Simulation summary

crystal & symmetry & system & theory & remark & result & expt. \\
\hline
NiSb (nickel monoantimonide) & P6_3/mmc & lattice fixed to that of PdSb & DFT-PBE & - & electronic density of states near the Fermi level (within about 0.2 eV) 0.697 states/eV per atom; mean carrier speed at the Fermi energy 5.309 10⁵ m/s; maximum atom-resolved spin moment 0.000 μB & - \\
Hf-Au compound Hf2Au & I4/mmm & lattice fixed to that of Hf2Cu & DFT-r2SCAN & without LO-TO splitting & highest phonon wavenumber at q = 0 (without LO–TO splitting) 193 1/cm & - \\
CsCl-type caesium auride & - & - & r²SCAN+D3(BJ) & - & me* 0.25 m_0 & - \\
CdF2 (cadmium(II) fluoride) & P4_2/mnm & +1.2% biaxial strain parallel to (001) & PET-MAD-S 1.6 (machine-learned potential) & - & strain energy per atom 1.175 meV atom⁻¹; mean in-plane stress (negative in compression) 1.024 GPa & - \\
Ru (ruthenium metal) & - & -2.4% biaxial strain parallel to (11-20) & EAM (force field) & - & strain energy per atom 38.65 meV atom⁻¹; mean in-plane stress (negative in compression) -19.04 GPa & - \\
Li-Mg-Zr compound LiMg14Zr & Amm2 & - & revPBE & doubtful: it includes the strain energy of another functional's geometry & E_form 0.03 eV/atom & - \\
CGe8Sn3 & Pm & - & PBE+D3 & - & E_form 0.27 eV/atom & - \\
NaNO2 (sodium nitrite) & Imm2 & -3.6% biaxial strain parallel to (100) & DFT (LDA) & - & mean atomic volume 11.8 Å³ per atom & unstrained NaNO2 (Imm2): volume 13.92 Å³/atom (diffraction) \\
yttrium scandium nitride (Y2Sc3N5) & C2/m & +3.6% shear deformation between [001] and [010] & DFT-PBE & - & strain energy per atom 6.839 meV atom⁻¹; shear component of the stress tensor 4.731 GPa & - \\
half-Heusler TiPtGe & F-43m & - & DFT-PBEsol & - & lowest Γ-point phonon frequency excluding acoustic modes (imaginary reported as negative) 199.1 1/cm; ⟨ε∞⟩ 19.14; orientationally averaged refractive index in the long-wavelength limit 4.375; refractive index difference ne − no 0.000 & - \\
In6IrO8Si2 & Fm-3m & -1.2% biaxial strain parallel to (001) & DFT-PBE & - & strain energy per atom 1.775 meV atom⁻¹; mean in-plane stress (negative in compression) -1.332 GPa & - \\
Ta-Nb-Co compound TaNbCo4 & F-43m & - & DFT-PBEsol & doubtful & magnetization M 0.09 μ_B/atom & - \\